Calculated properties

Q: What does r2SCAN give for TiSiC2 (space group Cm)?
A: The cell length a is 26.36 Å, the lattice constant b is 3.199 Å and the c-axis lattice parameter is 5.566 Å.

Task: estimate the PBE result for rhombohedral ordered Ga0.6Al0.4Sb (space group R3m).
Answer: cell length a 4.402 Å, c-axis lattice parameter 53.84 Å, mass per unit volume 4.808 g/cm³, mean nearest-neighbor separation 2.693 Å and shortest interatomic distance d_min 2.688 Å

Task: estimate the PBEsol result for Si_As in CuAu-ordered GaAs0.5Sb0.5 (1 in 8).
Answer: cell length a 4.164 Å, c-axis lattice parameter 5.912 Å, average of the 4 shortest interatomic distances from the doping site 2.426 Å and volume change per atom -0.500 %

When AgCuS (Cmcm) is measured, a = 4.06, b = 6.66, c = 7.99 Å (diffraction, on the paper's own axes) and the density is 6.26 g/cm³ (stromeyerite, calculated from X-ray cell).
Task: estimate the r2SCAN result for orthorhombic AgCuS (silver copper sulfide) (space group Cmcm).
Answer: cell length a 3.935 Å, lattice constant b 6.767 Å, c-axis lattice parameter 8.261 Å, mass per unit volume 6.145 g/cm³, mean nearest-neighbor separation 2.317 Å and shortest interatomic distance d_min 2.256 Å

Q: What does PBEsol give for Sn substituting for Al (site 1 of 2) in Ga3AlN4 (space group P3m1) (16.7% Sn)?
A: The cell length a is 3.188 Å, the c-axis lattice parameter is 20.72 Å, the average of the 4 shortest interatomic distances from the doping site is 2.139 Å and the volume change per atom is 2.313 %.

Q: What does PBE give for Cu_Co (next to 4 Co, 4 Fe and 4 Ni) in tetragonal Ni3Co3FePt (space group P4mm) (under -1.5% of biaxial strain in the (001) plane, 16.7% Cu)?
A: The cell length a is 3.540 Å, the c-axis lattice parameter is 7.376 Å, the average of the 12 shortest interatomic distances from the doping site is 2.521 Å and the volume change per atom is 0.175 %.

Q: What does PBEsol give for As_Se in wurtzite zinc(II) selenide (space group P6_3mc) (5.56% As)?
A: The cell length a is 3.973 Å, the c-axis lattice parameter is 6.536 Å, the average of the 4 shortest interatomic distances from the doping site is 2.379 Å and the volume change per atom is -0.141 %.

Experimentally, HfS2 (P-3m1) has a = 3.635, c = 5.837 Å (octahedral coordination) and a density of 6.03 g/cm³ (hexagonal, theoretical density).
Q: What does PBE+D3(BJ) give for 1T-hafnium disulphide (space group P-3m1)?
A: The cell length a is 3.598 Å, the c-axis lattice parameter is 5.756 Å, the mass per unit volume is 6.243 g/cm³, the mean nearest-neighbor separation is 2.536 Å and the average distance between Hf and its 6 nearest neighbours is 2.536 Å.